## Zr3Pd12In (space group P4/mmm), neutral Zr vacancy (site 2 of 2), 32-atom cell, from the pure elements
r2SCAN+SOC results
remark: doubtful: it includes the strain energy of another functional's geometry
formation energy: 5.0 eV

## ordered Cd0.25Zn0.75S (space group No. 115)
r²SCAN results
lattice constant a: 3.878 Å
lattice constant c: 11.12 Å

## Pd2AsSe (space group P21/c)
PBEsol results
elastic Debye temperature: 232.4 K

## Pt2RhZn, (100)-cut slab, about 8 Å thick ({110} on the underlying tetragonal axes)
LDA results
net magnetic moment: 0.0 μB/atom

## TiNbMo (space group P3m1), (11-20) surface, 8.9 Å film
optB88-vdW results
density of states within about 0.2 eV of the Fermi level: 1.232 states/eV per atom

## CaPdIn (space group P31m), Au substituting for Pd (next to 3 Ca and 6 In), 1 in 9
r²SCAN results
substitution energy: 0.2 eV

## C2MoNb2Ta (space group No. 156), zirconium at the tantalum position (Zr_Ta), 1 in 4
TM results
remark: doubtful: it includes the strain energy of another functional's geometry
substitution energy: 0.1 eV

## O8W2Zr (space group No. 164)
r2SCAN+D3(BJ) results
remark: doubtful: it relaxed to a cell whose proportions differ from the given one's by over 8%
volume: 16 Å³/atom
experimental value: O8W2Zr (P213): volume = 17.44 Å³/atom (diffraction)

## AlB2-type B2Mg, (10-11)-oriented surface, 10.6 Å film
r²SCAN results
mean distance to the nearest neighbour: 1.937 Å
distance between the film's outermost nuclei: 8.898 Å
shortest distance between two atoms: 1.622 Å

## CaPZr (space group No. 129), (100)-oriented surface, 10.3 Å film
PBEsol results
surface energy: 1.3 J/m2

## Cu2Nb (space group No. 139), (100)-oriented surface, 4.1 Å film
r²SCAN results
mean distance to the nearest neighbour: 2.480 Å
distance between the film's outermost nuclei: 2.599 Å
shortest distance between two atoms: 2.438 Å

## Ga2Rh3V (space group No. 123), (110)-oriented surface, 4.0 Å film
HSE12s results
remark: doubtful: it includes the strain energy of another functional's geometry
surface energy: 2.0 J/m2

## Hf6RuGa2 (space group P-62m), Ge substituting for Ga, 1 in 6
HSE12s results
density of states within about 0.4 eV of the Fermi level: 0.740 states/eV per atom

## Al2Ga5P4Sb3 (space group No. 8), sulfur at the antimony position (S_Sb) (site 2 of 3), 1 in 9
r2SCAN+D3(BJ)-ATM results
remark: doubtful
substitution energy: -0.6 eV

## SrTeF6 (space group C2/m)
PBEsol results
volume: 22 Å³/atom

## Al4AsGa12N13P2 (space group No. 156), far pair
LDA results
density of states within about 0.4 eV of the Fermi level: 0.041 states/eV per atom